r2SCAN gives U3Ge (Pm-3m) (remark: the magnetic order is undecided) a largest local moment of 0.57 μ_B, a μ_0M_s of 0.29 T, an absolute DOS spin polarization at E_F of 21 % and a magnetic energy difference ΔE = E_other − E_FM (lowest-energy other order) of 2 meV per magnetic atom.
B3LYP gives As8Ca3CuO32Zr4 (Fmm2, No. 42) (remark: the magnetic order is undecided) a largest local moment of 0.79 μ_B and a μ_0M_s of 0.02 T.
r2SCAN gives O6Sc3V (R-3, No. 148) (remark: the magnetic order is undecided) a largest local moment of 1.52 μ_B, a μ_0M_s of 0.20 T and a magnetic energy difference ΔE = E_other − E_FM (lowest-energy other order) of 1 meV per magnetic atom.
r²SCAN+U gives Ca2CrWO6 (P-1) a largest local moment of 2.38 μ_B, a μ_0M_s of 0.00 T and a magnetic energy difference ΔE = E_other − E_FM (lowest-energy other order) of -22 meV per magnetic atom.
r2SCAN gives CoNi (R-3m) a largest local moment of 1.96 μ_B, a μ_0M_s of 1.39 T, an absolute DOS spin polarization at E_F of 73 % and a magnetic energy difference ΔE = E_other − E_FM (lowest-energy other order) of 95 meV per magnetic atom. In experiments on Co0.5Ni0.5 (alloy, Fm-3m), the saturation moment per atom is 1.14 μB. In experiments on CoNi (Fm-3m), the ordered moment is 1.8 μB (for Co, neutron diffraction).
r²SCAN+U gives AlCu16La15O48 (R3, No. 146) a largest local moment of 0.80 μ_B and a μ_0M_s of 0.00 T.
r2SCAN gives AlB6V2 (P6/mmm, No. 191) a largest local moment of 0.89 μ_B, a μ_0M_s of 0.00 T, an absolute DOS spin polarization at E_F of 0.00 % and a magnetic energy difference ΔE = E_other − E_FM (lowest-energy other order) of -48 meV per magnetic atom.
r2SCAN predicts that Ge6LiMn6 (P6/mmm, No. 191) (remark: the magnetic order is undecided) has a largest local moment of 2.53 μ_B, a μ_0M_s of 0.90 T, an absolute DOS spin polarization at E_F of 31 % and a magnetic energy difference ΔE = E_other − E_FM (lowest-energy other order) of 1 meV per magnetic atom.
r²SCAN+U gives K2MnO4 (Pnma) (remark: the magnetic order is undecided) a largest local moment of 0.81 μ_B, a μ_0M_s of 0.10 T and a magnetic energy difference ΔE = E_other − E_FM (lowest-energy other order) of 0.0 meV per magnetic atom.
r2SCAN predicts that Co4Fe (I4/m, No. 87) has a largest local moment of 2.99 μ_B, a μ_0M_s of 2.20 T, an absolute DOS spin polarization at E_F of 64 % and a magnetic energy difference ΔE = E_other − E_FM (lowest-energy other order) of 318 meV per magnetic atom. In the lab, Fe0.2Co0.8 (alloy) shows a saturation moment per atom of 1.95 μB.
r²SCAN+rVV10 gives nickel oxide (Fm-3m, No. 225) a largest local moment of 1.57 μ_B, a μ_0M_s of 0.00 T and a magnetic energy difference ΔE = E_other − E_FM (lowest-energy other order) of -172.8 meV per magnetic atom. When NiO (Fm-3m) is measured, the ordered moment is 1.698 μB (for Ni, 300 K, neutron powder diffraction).
r2SCAN gives CrN16Ti15 (Im-3m, No. 229) a largest local moment of 2.22 μ_B, a μ_0M_s of 0.00 T, an absolute DOS spin polarization at E_F of 0.00 % and a magnetic energy difference ΔE = E_other − E_FM (lowest-energy other order) of -12 meV per magnetic atom.
r²SCAN+rVV10 gives Y5Al3 (P63/mcm) (remark: the magnetic order is undecided) a largest local moment of 0.12 μ_B, a μ_0M_s of 0.02 T, an absolute DOS spin polarization at E_F of 14 % and a magnetic energy difference ΔE = E_other − E_FM (lowest-energy other order) of 4 meV per magnetic atom.
r2SCAN gives Gd2Hg (I4/mmm, No. 139) a largest local moment of 7.48 μ_B, a μ_0M_s of 2.19 T, an absolute DOS spin polarization at E_F of 14 % and a magnetic energy difference ΔE = E_other − E_FM (lowest-energy other order) of 41 meV per magnetic atom.
HSE06 predicts that Cs3Eu4KMo8O32 (P1, No. 1) (remark: the magnetic order is undecided) has a largest local moment of 5.89 μ_B, a μ_0M_s of 0.16 T and a magnetic energy difference ΔE = E_other − E_FM (lowest-energy other order) of 0.0 meV per magnetic atom.
r2SCAN predicts that Ba2Sr6Ni (Fm-3m) has a largest local moment of 0.03 μ_B, a μ_0M_s of 0.01 T and an absolute DOS spin polarization at E_F of 5 %.